| Formula | Symmetry | Case | Functional | Remark | Result | measured |
|---|---|---|---|---|---|---|
| SrBiS₂Cl | #12 | on the lattice of CaBiS2Cl | DFT-HSE06 | - | calculated minimum direct energy gap 2.967 eV | - |
| ordered Cu₂SnSe₁.₅S₀.₅Te | #1 | - | DFT-HSE06 | - | calculated minimum direct energy gap 0.722 eV; harmonic average of the effective mass of holes over crystal directions 0.244 m0 | - |
| AuC₂N₃ | #63 | - | RS-DDH | - | calculated minimum direct energy gap 3.473 eV | - |
| Rb₂YScSe₄ | #10 | +2.4% uniaxial strain along [001] | DFT-HSE06 | - | calculated minimum direct energy gap 2.497 eV | - |
| CaFe2O4-type strontium indium oxide | - | +1.6% biaxial strain in the (001) plane, other dimensions held | DFT-r2SCAN | - | calculated minimum direct energy gap 2.445 eV | unstrained SrIn2O4 (tunnel structure, Pnma): band gap 3.6 eV |
| CuGaSi₂O₆ | #155 | - | DFT-HSE06 | - | calculated minimum direct energy gap 2.169 eV | - |
| LiS (dilithium disulfide) | #2 | on the lattice of LiSe | r2SCANh | - | calculated minimum direct energy gap 3.083 eV | - |
| skippenite (Bi₂Se₂Te) | - | - | r2SCANh | - | calculated minimum direct energy gap 1.392 eV | Bi2Se2Te (alloy, R-3m): band gap 0.25 eV (ARPES at 10-80 K) |
| FeS (iron monosulfide) | #194 | - | DFT-HSE06 | doubtful | calculated minimum direct energy gap 1.057 eV | FeS (hexagonal troilite, P-62c): band gap 0.04 eV |
| ZrS2 | R-3m | - | HSE06+D3(BJ) | - | calculated minimum direct energy gap 2.200 eV | - |
| ordered Al₀.₆Ga₀.₂In₀.₂N | #44 | - | DFT-HSE06 | - | calculated minimum direct energy gap 3.909 eV | - |
| GaAl₅P₆ | #115 | - | DFT-PBEsol | - | calculated minimum direct energy gap 1.439 eV | - |
| BaPb₂ | #62 | - | DFT-HSE06 | doubtful: the gap is so narrow that the bands may be crossed or inverted | calculated minimum direct energy gap 0.374 eV | - |
| InAl₂P₂As | #156 | +4.5% biaxial strain in the (10-10) plane, other dimensions held | TASK | - | calculated minimum direct energy gap 1.672 eV | - |
| MgAg2GeSSe3 | Cm | - | M06-2X | - | calculated minimum direct energy gap 3.910 eV | - |
| KNa₂AuS₂ | #58 | - | DFT-PBEsol | - | calculated minimum direct energy gap 2.296 eV | - |
| Y3CuSnS7 | P63 | +1% biaxial strain in the (0001) plane | HSE12s | - | calculated minimum direct energy gap 2.743 eV | - |
| rutile SnO2 | P42/mnm | -1% biaxial strain in the (100) plane | DFT-HSE06 | - | calculated minimum direct energy gap 2.920 eV | unstrained SnO2 (P42/mnm): band gap 3.6 eV (300 K, optical) |
| LiLaSn₂O₆ | #146 | - | DFT-HSE06 | - | calculated minimum direct energy gap 4.248 eV | - |
| MgV₂O₆ (magnesium metavanadate) | #12 | - | DFT-HSE06 | doubtful: the cells may differ in a second way, such as a distortion that only some of them made, so their differences needn't come from the stated change | calculated minimum direct energy gap 4.292 eV | - |
| MgSbS₂Br | #12 | - | DFT-PBEsol | - | calculated minimum direct energy gap 1.951 eV | - |
| SrSc2TiO6 | P-3m1 | on the lattice of SrSc2HfO6 | DFT-HSE06 | - | calculated minimum direct energy gap 3.387 eV | - |
| NaHgSbS₄ | #82 | on the lattice of NaHgPS4 | DFT-PBEsol | - | calculated minimum direct energy gap 1.637 eV | - |
| ScSn₂TaO₆ | #38 | - | DFT-PBEsol | - | calculated minimum direct energy gap 2.386 eV | - |
| ordered BeS₀.₅Se₀.₅ | #115 | - | SOGGA | - | calculated minimum direct energy gap 2.429 eV | - |
| ZrSnPtS₆ | #156 | +0.75% shear strain between [11-20] and [1-100] | DD-RSH-CAM | - | calculated minimum direct energy gap 2.047 eV | - |
| ScMoN₃ | #63 | on the lattice of YMoN3 | DFT-PBEsol | - | calculated minimum direct energy gap 0.623 eV | - |
| BaZnAsI | R-3m | - | HSE06+D3 | - | calculated minimum direct energy gap 1.043 eV | - |
| NaSe | R3m | on the lattice of NaS | HSEsol | - | calculated minimum direct energy gap 1.224 eV | - |
| PbTiO₃ (lead(II) titanate) | #11 | - | r2SCAN+rVV10 | - | calculated minimum direct energy gap 3.379 eV | - |
| MgZrO₃ (magnesium zirconium trioxide) | #148 | on the lattice of MgTiO3 | DFT-HSE06 | - | calculated minimum direct energy gap 6.282 eV | - |
| ordered Mg₀.₂₅Cd₀.₇₅Te | #25 | +1.2% shear strain between [001] and [010] | DFT-HSE06 | - | calculated minimum direct energy gap 1.885 eV; E(ε) − E(0) 0.312 meV atom⁻¹; shear component of the stress tensor 0.238 GPa | - |